Computed values

[hybrid DFT (HSE06)] InBi2Te in P-1: theoretical band gap = 0.0 eV
[hybrid DFT (HSE06)] Ca2YCu3 in P4/mmm: theoretical band gap = 0.0 eV
[hybrid DFT (HSE06)] VNbO4 in Cmm2: net moment = 0.3 μB/atom
[PBE0+SOC] zircon-type ScVO4 in I41/amd, at 6 GPa: theoretical band gap = 5.0 eV; vs experimental value: ScVO4 (I41/amd) at ambient pressure: optical gap = 3.49 eV (77 K, lowest band of the luminescence excitation spectrum)
[hybrid DFT (HSE06)] WAuSe4 in P2/m: volume = 24 Å³/atom
[DFT (r2SCAN)] Y2AsTe in R-3m, cell parameters taken from Sc2AsTe (remark: without LO-TO splitting): top optical phonon = 262 cm-1
[DFT (LDA)] K2CaMgF6 in Fm-3m: volume = 14 Å³/atom
[DFT (LDA)] rock-salt lead monoselenide in Fm-3m, -2.4% uniaxial deformation along [111]: energy relative to the unstrained cell = 2.475 meV/atom, uniaxial stress, positive in tension = -1.144 GPa
[TASK] LiYNiSi in F-43m: mean electron mass = 0.63 m_e
[B1WC] Cd4ZnS5 in I-4m2: theoretical smallest direct gap = 2.121 eV
[SevenNet-0 (machine-learned potential)] Ba3ZnO in Pm-3m (remark: without LO-TO splitting): top optical phonon = 175 cm-1
[PBEsol+D3(BJ)] Cd3SSe2 in I-4m2: volume = 26 Å³/atom